Task: estimate the B3LYP result for tantalum(V) nitride (Cmcm).
Answer: calculated direct gap E_g^dir 2.83 eV

Q: What does QSGW with the vertex give for spinel silicon nitride (r²SCAN-relaxed geometry)?
A: The calculated direct gap E_g^dir is 5.98 eV.
As measured, it has a band gap of 5.05 eV (γ, spinel).

Task: estimate the r²SCAN0 result for vysotskite (PdS) (P42/m).
Answer: calculated direct gap E_g^dir 1.89 eV
Experimentally, it has a band gap of 1.6 eV (approximate, n-type).

Q: What does an optimally tuned hybrid with spin-orbit coupling give for tetragonal thallium indium ditelluride (I4/mcm) (using the r2SCAN-rVV10 relaxed structure)?
A: The calculated direct gap E_g^dir is 0.92 eV.

Q: What does CAM-B3LYP give for orthorhombic dicalcium germanide (r²SCAN-relaxed geometry)?
A: The calculated direct gap E_g^dir is 3.03 eV.

Task: estimate the B3LYP result for CaFeSi2O6 hedenbergite.
Answer: calculated direct gap E_g^dir 3.84 eV

Task: estimate the GLLB-SC result for omeiite (OsAs2) (Pnnm) (r²SCAN-relaxed geometry).
Answer: calculated direct gap E_g^dir 1.46 eV

Task: estimate the QSGW with the vertex result for Bi12TiO20 (I23) (on the r2SCAN structure).
Answer: calculated direct gap E_g^dir 4.80 eV

Task: estimate the GLLB-SC result for Cs2CdGe3S8 (P212121) (on the r2SCAN+rVV10 structure).
Answer: calculated direct gap E_g^dir 4.09 eV
When it is measured, the band gap is 3.38 eV (orthorhombic).

Task: estimate the G0W0 from r²SCAN result for chalcopyrite CdSnP2 (I-42d) (on the r2SCAN+rVV10 structure).
Answer: calculated direct gap E_g^dir 1.22 eV
Experiment gives it a band gap of 1.17 eV (chalcopyrite).

Q: What does r²SCANh give for SrMg3SiN4 (I41/a) (r²SCAN-relaxed geometry)?
A: The calculated direct gap E_g^dir is 4.17 eV.

Task: estimate the hybrid DFT (HSE06) result for CsGdZnTe3 (Cmcm) (on the r2SCAN+rVV10 structure).
Answer: calculated direct gap E_g^dir 2.15 eV
Experiment gives it an optical gap of 2.13 eV (at an unstated temperature, by optical absorption, on a single crystal).

Task: estimate the LAK result for orthorhombic silicon disulfide.
Answer: calculated direct gap E_g^dir 3.69 eV

Task: estimate the r²SCANh result for samarium chromite (Pnma) (remark: 4f levels left out).
Answer: calculated direct gap E_g^dir 3.95 eV

Q: What does DD-r²SCANH give for CsSmCdSe3 (Cmcm) (on the r2SCAN+rVV10 structure) (remark: 4f levels left out)?
A: The calculated direct gap E_g^dir is 3.69 eV.
In experiments on it, the band gap is 2.47 eV (single crystal, (010) face).

Q: What does mTASK give for paramelaconite (Cu4O3) (r²SCAN-relaxed geometry)?
A: The calculated direct gap E_g^dir is 0.89 eV.
Experiment gives Cu4O3 (paramelaconite, I41/amd) a smallest direct gap of 1.37 eV (film, 300 K, UV-Vis-NIR transmission and reflectance).